Calculated properties

Calculations on AgBi₂S₃F in #11 with PBEsol yield a unit-cell parameter a of 7.284 Å, a cell length b of 3.921 Å, a lattice parameter c of 10.66 Å, a mass per unit volume of 7.295 g cm⁻³, a mean nearest-neighbor separation of 2.610 Å and a β (conventional cell) of 106.7 degrees.
Calculations on In₂SnSTe₂ in #156 with PBEsol yield a unit-cell parameter a of 4.322 Å, a lattice parameter c of 10.13 Å, a mass per unit volume of 6.441 g cm⁻³ and a mean nearest-neighbor separation of 2.944 Å.
With r2SCAN, we obtain for La₂Zn₅Al₃ in #115 a unit-cell parameter a of 4.343 Å, a lattice parameter c of 10.56 Å, a mass per unit volume of 5.718 g cm⁻³, a mean nearest-neighbor separation of 2.691 Å, a shortest center-to-vertex distance in the La coordination polyhedron of 3.300 Å and a longest La–X distance (X = first-shell neighbor) of 3.469 Å.
Calculations on BaZnSb₂ in #129 (ε_biax = +1.6% in the (001) plane) with r2SCAN yield a unit-cell parameter a of 4.541 Å, a lattice parameter c of 12.01 Å, a mass per unit volume of 5.984 g cm⁻³, a mean nearest-neighbor separation of 3.082 Å, a shortest center-to-vertex distance in the Ba coordination polyhedron of 3.583 Å and a longest Ba–X distance (X = first-shell neighbor) of 3.900 Å. In experiments on unstrained BaZnSb2 (SrZnBi2 type, I4/mmm), the density is 6.12 g/cm³ (single crystal, X-ray density, X-ray diffraction).
Calculations on CuAlF₄ in #215 (at a pressure of 4 GPa) with r2SCAN yield a unit-cell parameter a of 4.254 Å, a mass per unit volume of 3.591 g cm⁻³, a mean nearest-neighbor separation of 1.729 Å, a shortest center-to-vertex distance in the Al coordination polyhedron of 1.672 Å, a longest Al–X distance (X = first-shell neighbor) of 1.672 Å and a ΔV/V_0 of -5.257 %.
Calculations on M'-YTaO4 in P2/c with r2SCAN yield a unit-cell parameter a of 5.121 Å, a cell length b of 5.466 Å, a lattice parameter c of 5.311 Å, a mass per unit volume of 7.507 g cm⁻³, a mean nearest-neighbor separation of 1.979 Å and a β (conventional cell) of 96.45 degrees. When it is measured, a = 5.109, c = 5.296 Å (powder, synchrotron X-ray diffraction, on the paper's own axes). When YTaO4 (M' monoclinic, P2/c) is measured, the density is 7.55 g/cm³ (lightly doped phosphor).
With r2SCAN, we obtain for HfZrTi₂N₄ in #160 a unit-cell parameter a of 3.118 Å, a lattice parameter c of 30.47 Å, a mass per unit volume of 8.186 g cm⁻³, a mean nearest-neighbor separation of 2.185 Å, a shortest center-to-vertex distance in the Ti coordination polyhedron of 2.146 Å and a longest Ti–X distance (X = first-shell neighbor) of 2.192 Å.
With r2SCAN, we obtain for Cd₃Zn₂S₂Te₃ in #44 a unit-cell parameter a of 4.322 Å, a cell length b of 4.324 Å, a lattice parameter c of 30.26 Å, a mass per unit volume of 5.373 g cm⁻³ and a mean nearest-neighbor separation of 2.592 Å.
With PBEsol, we obtain for BaLaFe₂O₅ in #123 (↑↓↑↓ spin stacking of (001) planes) a unit-cell parameter a of 3.921 Å, a lattice parameter c of 7.487 Å, a mass per unit volume of 6.750 g cm⁻³ and a mean nearest-neighbor separation of 2.104 Å.
With PBEsol, we obtain for InAl₃N₂As₂ in #35 a unit-cell parameter a of 6.533 Å, a cell length b of 7.658 Å, a lattice parameter c of 5.369 Å, a mass per unit volume of 4.620 g cm⁻³ and a mean nearest-neighbor separation of 2.096 Å.
With r2SCAN, we obtain for HfTaNbWC₄ in #8 a unit-cell parameter a of 10.50 Å, a cell length b of 3.165 Å, a lattice parameter c of 5.486 Å, a mass per unit volume of 12.66 g cm⁻³, a mean nearest-neighbor separation of 2.211 Å and a β (conventional cell) of 100.1 degrees.
With r2SCAN+rVV10, we obtain for 3R graphite (carbon) (under uniaxial strain of +2% in the [0001] direction) a unit-cell parameter a of 2.458 Å, a lattice parameter c of 10.23 Å, a mass per unit volume of 2.237 g cm⁻³, a mean nearest-neighbor separation of 1.419 Å, a shortest center-to-vertex distance in the C coordination polyhedron of 1.419 Å and a longest C–X distance (X = first-shell neighbor) of 1.419 Å. In experiments on unstrained C (3-layer polytype, R-3m), a = 2.456, c = 10.044 Å (powder, X-ray diffraction). In experiments on unstrained C (phase not stated), the density is 2.26 g/cm³ (293 K).
With HSE06, we obtain for chalcopyrite CuBSe₂ (at a pressure of 12 GPa) a unit-cell parameter a of 5.155 Å, a lattice parameter c of 9.228 Å, a mass per unit volume of 6.291 g cm⁻³, a mean nearest-neighbor separation of 2.091 Å, a shortest center-to-vertex distance in the B coordination polyhedron of 2.016 Å and a longest B–X distance (X = first-shell neighbor) of 2.016 Å.
Calculations on Mn₂FeAs in #216 (under uniaxial strain of +1% in the [111] direction) with PBEsol yield a unit-cell parameter a of 5.646 Å, a mass per unit volume of 8.884 g cm⁻³, a mean nearest-neighbor separation of 2.437 Å, a shortest center-to-vertex distance in the As coordination polyhedron of 2.436 Å, a longest As–X distance (X = first-shell neighbor) of 2.472 Å and a strain averaged over the two transverse directions of -0.266 %.
Calculations on manganese monoselenide in #164 (ε_biax = -1% in the (0001) plane) with r2SCAN+rVV10 yield a unit-cell parameter a of 4.173 Å, a lattice parameter c of 6.392 Å, a mass per unit volume of 4.613 g cm⁻³, a mean nearest-neighbor separation of 2.524 Å, a shortest center-to-vertex distance in the Mn coordination polyhedron of 2.524 Å and a longest Mn–X distance (X = first-shell neighbor) of 2.998 Å. Experiment gives MnSe (P-3m1) a = 4.3 Å (film, 1 layer, low-temperature STM). Experiment gives unstrained MnSe (Fm-3m) a density of 5.55 g/cm³ (288 K).
With r2SCAN, we obtain for VPSe in #71 (ε_biax = +0.75% in the (001) plane) a unit-cell parameter a of 3.398 Å, a cell length b of 4.756 Å, a lattice parameter c of 11.64 Å, a mass per unit volume of 5.683 g cm⁻³, a mean nearest-neighbor separation of 2.476 Å and a shortest center-to-vertex distance in the V coordination polyhedron of 2.513 Å.